| Compound | Space group | Case | expt. | Method | Remark | Result |
|---|---|---|---|---|---|---|
| trigonal GaSCl | P-3m1 | - | - | HSE06 | - | calculated E_g 3.62 eV |
| rock-salt VC | Fm-3m | no spin | VC (Fm-3m): density 5.8 g/cm³; VC (NaCl type, Fm-3m): cohesive energy 6.93 eV per atom | r2SCAN | - | calculated density 5.87 g/cc; energy of cohesion 6.67 eV/atom; N(E_F) 0.536 per eV per atom |
| hexagonal Ba3Pt7Au8 | P-62m | - | - | r2SCAN | - | atomic volume 20.7 Å3/atom |
| YHfF7 | P21 | - | - | r2SCAN | - | calculated density 4.81 g/cc; energy above the lowest-energy combination of other phases 14 meV atom⁻¹; energy of cohesion 6.09 eV/atom |
| ScNiB3 | P3m1 | (0001) surface | - | r2SCAN | on the first side of (0001), O next to Ni, H to B and Ni | DFT-r2SCAN reaction barrier for H2O dissociation starting from the free molecule and clean surface 0.60 eV; r2SCAN E_act for H2O_ads dissociation 1.06 eV; E_TS for H2O dissociation in r2SCAN 0.6 eV; dissociative chemisorption energy of H2O with fragments on neighbouring sites at the r²SCAN level -0.11 eV |
| orthorhombic Ni2PtIrO8 | Cmm2 | - | - | HSE06 | the magnetic order is undecided | maximum magnetic moment on an individual atom 1.08 μB; net magnetization 0.00 T; energy by which FM order is favored over the best competing order -16 meV per magnetic atom |
| trigonal Ga2AlSe3 | P-3c1 | - | - | r2SCAN | - | ΔE_f -0.75 eV/atom |
| willemite-type Zn2GeO4 | - | - | - | HSE06 | - | total magnetic moment per atom 0.00 μB per atom |
| LuHf2IrGeAs | Pmmn | (001) surface, sites: 1 | - | RPA, on RPBE's structures | - | ΔE_ads of CO at the RPA level -0.48 eV |
| monoclinic Pb2Hf2Ge11O30 | C2/m | - | - | r2SCAN+rVV10 | - | bulk modulus B 227 GPa |
| orthorhombic Ag2MoO4 | Pnnm | - | Ag2MoO4 (Fd-3m): optical gap 3.38 eV (the highest of five samples, the lowest being 3.30 eV, at an unstated temperature, by diffuse reflectance, on a powder) | HSE06 | - | calculated E_g 2.40 eV |
| HfZr3Fe6Al2 | Cm | - | - | r2SCAN | - | maximum magnetic moment on an individual atom 2.62 μB; net magnetization 0.66 T; magnitude of the spin polarization at the Fermi level 9 %; energy by which FM order is favored over the best competing order 22 meV per magnetic atom |
| monoclinic Na5InC12(BH4)2 | P21/m | - | - | r2SCAN+rVV10 | - | atomic volume 11.4 Å3/atom |
| monoclinic BaPtO3 | C2/m | - | - | r2SCAN | - | atomic volume 15.4 Å3/atom |
| tetragonal Ba5Ge3 | P4/ncc | - | - | PBEsol | - | calculated density 5.21 g/cc; energy above the lowest-energy combination of other phases 18 meV atom⁻¹; N(E_F) 0.39 per eV per atom |
| hexagonal TaMo3N6 | P63/mcm | - | - | r2SCAN | - | ΔE_f -0.76 eV/atom |